Computed values

Crystal, Space group, Method, Result, lab value
BiMnF8, C2/m, r2SCAN+U, largest atomic moment 3.15 μB; magnetisation 0.00 T; lead of parallel spins over the best other order -8 meV per magnetic atom, -
Ba3MnNb2O9, P-3m1, r2SCAN+U, largest atomic moment 4.23 μB; magnetisation 0.00 T; lead of parallel spins over the best other order -4.1 meV per magnetic atom, "ordered moment 4.91 μB (for Mn, 1.5 K, neutron powder diffraction), saturation moment per atom 0.3267 μB (polycrystal, in a saturating field, 1.5 K, dc magnetization up to 35 T)"
BaCo2O4, I-4, r2SCAN+U, largest atomic moment 2.75 μB; magnetisation 0.00 T, -
W5Mn2B13, P-6m2, r2SCAN meta-GGA, largest atomic moment 1.65 μB; magnetisation 0.00 T; size of the spin polarisation at Fermi level 0.0 %; lead of parallel spins over the best other order -68 meV per magnetic atom, -